Q: What does the learned potential PET-MAD, at its own relaxed structure and not DFT's give for NaWSbO$_{6}$ in Pc, monoclinic?
A: The volume after relaxation with a machine-learning potential only is 12.19 A^3/atom, the MLIP formation energy of the MLIP-relaxed structure is -1.971 eV/atom and the energy above hull (E$_{hull}$) from relaxation with only a machine learning interatomic potential is 44 meV/atom.

Task: estimate the r²SCAN result for AcZnPO in P4/nmm, tetragonal.
Answer: net magnetic moment μ 0.0 μB per atom

Q: What does r²SCAN give for Mn$_{2}$As in Pm, monoclinic (remark: the magnetic order is undecided)?
A: The site magnetic moment (max.) is 4.04 μB, the magnetisation μ$_{0M}$ is 0.00 T, the magnitude of the spin polarization at the Fermi level is 0.0 % and the energy gain of the FM state over the most stable alternative spin configuration is -92 meV per magnetic atom.
In experiments on Mn2As (phase not stated), the ordered moment is 3.5 μB (for Mn, site II, neutron diffraction).

Q: What does r2SCAN+rVV10 give for Rb$_{2}$SnO$_{3}$ in Cmcm, orthorhombic?
A: The volumetric mass density is 4.98 g/cc, the energy above the convex hull of competing phases is -42 meV/atom and the E$_{coh}$ per atom is 4.10 eV/atom.

Q: What does GGA-PBE give for Fe3AuN in Pm-3m, cubic?
A: The site magnetic moment (max.) is 2.27 μB, the magnetisation μ$_{0M}$ is 1.48 T, the magnitude of the spin polarization at the Fermi level is 69 % and the energy gain of the FM state over the most stable alternative spin configuration is 76 meV per magnetic atom.

Task: estimate the r²SCAN result for orthorhombic ZnGeN$_{2}$ in Pna2$_{1}$, orthorhombic.
Answer: atomic volume 11 A^3/atom
Experimentally, it has a volume of 11.40 Å³/atom (diffraction).

Task: estimate the GGA-PBE result for LuHf2Pt3Sn3 in I-4m2.
Answer: enthalpy of formation -1.0 eV/atom

Task: estimate the HSE06+D3 result for α-PtO$_{2}$ in P$\bar{3}$m1, trigonal.
Answer: atomic volume 11 A^3/atom

Q: What does GGA-PBE give for LiGd$_{2}$AsO$_{6}$ in P2$_{1}$/c, monoclinic?
A: The volumetric mass density is 7.20 g/cc, the energy above the convex hull of competing phases is 48 meV/atom and the E$_{coh}$ per atom is 5.63 eV/atom.

Q: What does HSE give for CsRaBi in P4/nmm, tetragonal?
A: The calculated lowest direct bandgap is 0.75 eV.

Task: estimate the r²SCAN result for LaIrC in P4$_{2}$/mmc, tetragonal.
Answer: enthalpy of formation -0.6 eV/atom

Q: What does HSE give for TlCoCl$_{3}$ in R$\bar{3}$c, rhombohedral?
A: The net magnetic moment μ is 0.0 μB per atom.

Task: estimate the r²SCAN result for SmMnB$_{2}$ in Pnma, orthorhombic (NM calculation).
Answer: enthalpy of formation -0.3 eV/atom

Task: estimate the HSE result for Li$_{3}$ScBi$_{2}$ in I$\bar{4}$2d, tetragonal.
Answer: calculated band gap 1.6 eV

Q: What does rev-vdW-DF2 give for As$_{2}$O$_{3}$ in R3m, rhombohedral?
A: The calculated band gap is 2.9 eV.
Experiment gives As2O3 (phase not stated) a band gap of 4.0 eV.

Task: estimate the r2SCAN linear response, Monte Carlo result for SrRu$_{2}$O$_{6}$ in P$\bar{3}$1m, trigonal (transition: Néel).
Answer: AFM transition temperature T_N from linear-response J$_{ij}$ 355 K
Measurements on it find a Néel temperature of 560 K.

Task: estimate the r2SCAN+rVV10 result for SnVO$_{3}$ in P4mm, tetragonal.
Answer: enthalpy of formation -2.1 eV/atom

Q: What does r²SCAN give for Na$_{4}$LiF$_{5}$ in R$\bar{3}$m, rhombohedral?
A: The net magnetic moment μ is 0.0 μB per atom.

Q: What does r²SCAN give for KClO$_{4}$ in P6$_{2}$22, hexagonal (NM calculation)?
A: The atomic volume is 20 A^3/atom.
Measurements on KClO4 (Pnma) find a volume of 14.80 Å³/atom (120 K, diffraction).

Task: estimate the PBE0 result for PbBrF in P4/nmm.
Answer: atomic volume 23 A^3/atom
In experiments on it, the volume is 22.10 Å³/atom (diffraction).

Q: What does HSE give for Th$_{3}$Ni$_{3}$P$_{4}$ in I$\bar{4}$3d, cubic?
A: The calculated band gap is 1.5 eV.

Q: What does r²SCAN give for Pd$_{2}$InAs in P4/mmm, tetragonal?
A: The volumetric mass density is 8.85 g/cc, the energy above the convex hull of competing phases is 318 meV/atom, the E$_{coh}$ per atom is 3.55 eV/atom and the density of states at the Fermi energy is 0.59 per eV per atom.

Q: What does HSE give for BaY$_{2}$NiO$_{5}$ in Immm, orthorhombic?
A: The calculated band gap is 3.6 eV.
Experimentally, it has a band gap of 2.3 eV (photoemission and inverse photoemission).

Task: estimate the r²SCAN result for AlCrVO7 in P-1.
Answer: calculated band gap 2.5 eV

Task: estimate the r2SCAN+rVV10 result for YFeBr in P$\bar{3}$m1, trigonal (remark: the magnetic order is undecided).
Answer: site magnetic moment (max.) 1.75 μB, magnetisation μ$_{0M}$ 0.19 T, magnitude of the spin polarization at the Fermi level 65 % and energy gain of the FM state over the most stable alternative spin configuration 0.0 meV per magnetic atom

Task: estimate the r²SCAN result for MgInGaO4 in R3m.
Answer: G 67 GPa and elastic modulus 177 GPa

Task: estimate the a study of an altermagnet's splitting in HSE06 (with r2SCAN's k-mesh correction) result for Cu$_{3}$(OH)$_{2}$F$_{4}$ in P2$_{1}$/c, monoclinic (remark: from a coarse k-mesh).
Answer: average altermagnetic spin splitting (HSE06) 0.058 eV

Task: estimate the r²SCAN result for TiTe in P4/nmm, tetragonal.
Answer: net magnetic moment μ 0.0 μB per atom

Q: What does HSE give for GeSi in R-3m?
A: The calculated band gap is 0.9 eV.
When Si0.5Ge0.5 (alloy, amorphous) is measured, the optical gap is 1.45 eV (film, hydrogenated a-Si,Ge:H, about 50 at.% Ge, glow discharge, Tauc plot).

Task: estimate the r2SCAN+U result for Na2CuMnF6 in P21/c.
Answer: enthalpy of formation -2.6 eV/atom

Q: What does r2SCAN+rVV10 give for CaRu$_{2}$O$_{6}$ in Imm2, orthorhombic?
A: The site magnetic moment (max.) is 1.24 μB, the magnetisation μ$_{0M}$ is 0.00 T and the energy gain of the FM state over the most stable alternative spin configuration is -154.5 meV per magnetic atom.

Q: What does r²SCAN give for NaAsTe2 in R-3m?
A: The net magnetic moment μ is 0.0 μB per atom.